Formula; Symmetry; Case; Functional; Volume per atom [Å³ per atom]; lab value
Sr3As4; Fdd2; -; PBEsol; 28; volume 28.30 Å³/atom (diffraction)
AgF; Pm-3m; +1% biaxial strain in the (001) plane; LDA; 12; unstrained AgF (Fm-3m): volume 14.89 Å³/atom (diffraction)
WCo7; Pmm2; +1% biaxial strain in the (100) plane; PBE; 12; -
NiCu7In4; P-3m1; at 4 GPa; PBEsol; 14; -
SnGeTe2; P4/mmm; +2% biaxial strain in the (100) plane; PBE; 32; -
ZrCuSi2; P4/nmm; -3% biaxial strain in the (001) plane; PBE; 15; -
InGaPAs; Pm; +1.5% biaxial strain in the (100) plane; PET-OMat-S (machine-learned potential); 26; -
HfCo6Ge6; P6/mmm; -2.4% biaxial strain in the (0001) plane; PBEsol; 12; -